Calculated properties

compound, space group, theory, remark, result, experimental value
rock-salt PbS, -, HSE06, -, computed least direct gap 0.83 eV; computed band gap with spin-orbit coupling 0.33 eV, "smallest direct gap 0.41 eV (rocksalt, 300 K), band gap 0.41 eV (cubic, 298 K)"
tetragonal InAlSb₂ (indium aluminum antimonide), P4̄m2, HSE06, -, computed least direct gap 1.27 eV, -
cubic Tl₃Al₅O₁₂ (thallium aluminum oxide), Ia3̄d, HSE06, -, computed least direct gap 2.58 eV, -
monoclinic CuNb₂O₆ (copper niobium oxide), P2₁/c, HSE06, -, computed least direct gap 3.72 eV; density 5.23 g/cm³; energy above competing phases 30 meV/atom, CuNb2O6 (phase not stated): density 5.6 g/cm³
LiPd2ScTe2, I-42d, r2SCAN+rVV10, -, computed least direct gap 0.62 eV, -
orthorhombic PbSnO₄ (lead tin oxide), Pbcn, HSE06, -, computed least direct gap 1.01 eV, -
Pb3As2S8, R-3c, r²SCAN, -, computed least direct gap 2.08 eV, -
K2Zn2Ga7P9, Imm2, HSE06, -, computed least direct gap 2.11 eV, -
monoclinic Sr₉Ho₂Bi₂Se₉ (strontium holmium bismuth selenide), C2/m, r²SCAN, 4f levels left out, computed least direct gap 1.34 eV, -
Sn3WS5, Pc, HSE06+D3, -, computed least direct gap 1.21 eV; computed band gap with spin-orbit coupling 0.80 eV; density 6.06 g/cm³; energy above competing phases 40 meV/atom, -
triclinic Bi₁₂In₁₉IrO₄₈ (bismuth indium iridium oxide), P1̄, r2SCANh, -, computed least direct gap 2.24 eV; computed band gap with spin-orbit coupling 1.88 eV; energy above competing phases 106 meV/atom, -
LiBaSr2Mg2CuP4, P3, HSE06, -, computed least direct gap 1.79 eV; computed band gap with spin-orbit coupling 1.28 eV; density 3.64 g/cm³; energy above competing phases 20 meV/atom, -
monoclinic Cs₂Na₂PbSi₁₁As₁₀P₂, Pm, HSE06, -, computed least direct gap 1.60 eV, -
monoclinic MgAl₂Si₂C₄, P2₁/c, HSEsol, -, computed least direct gap 3.31 eV; density 3.15 g/cm³; energy above competing phases 32 meV/atom, -
KTaO2, P63/mmc, HSEsol, -, computed least direct gap 1.98 eV; computed band gap with spin-orbit coupling 1.98 eV; density 8.60 g/cm³; energy above competing phases 110 meV/atom, -
BeNiF6, R-3, HSE06, -, computed least direct gap 3.71 eV, -
triclinic Ag₂CuAsO₄, P1, HSE06, -, computed least direct gap 1.69 eV; computed band gap with spin-orbit coupling 1.05 eV, -
rhombohedral NaLi₄CuSb₂ (sodium lithium copper antimonide), R3m, HSE06, -, computed least direct gap 1.57 eV; computed band gap with spin-orbit coupling 0.86 eV, -
orthorhombic CaTbScO₄ (calcium terbium scandium oxide), Pnma, HSE06, 4f levels left out, computed least direct gap 5.02 eV; computed band gap with spin-orbit coupling 5.01 eV, -
Hf2GeO6, C2/c, HSE06, -, computed least direct gap 5.70 eV; computed band gap with spin-orbit coupling 5.58 eV, -
Mg3ZnInSbTe4, Cm, HSE06, -, computed least direct gap 2.07 eV; density 4.43 g/cm³; energy above competing phases 42 meV/atom, -
orthorhombic LaLuO₃ (lanthanum lutetium oxide), Pnma, HSE06, -, computed least direct gap 6.37 eV; computed band gap with spin-orbit coupling 6.33 eV, "optical gap 5.6 eV (at an unstated temperature, on a single crystal)"
orthorhombic YHfTaO₆ (yttrium hafnium tantalum oxide), Pna2₁, HSE06, -, computed least direct gap 6.08 eV; density 8.07 g/cm³; energy above competing phases 18 meV/atom, -
monoclinic Li₆W₂Te₃Se₄, C2, HSE06, -, computed least direct gap 1.29 eV, -